Benchmark for Mn(IO3)2 (P21)

Curie-Weiss temperature
- expt.: -10.2 K (by magnetic susceptibility, on a powder)
- calculated, DFT (r2SCAN): -32 K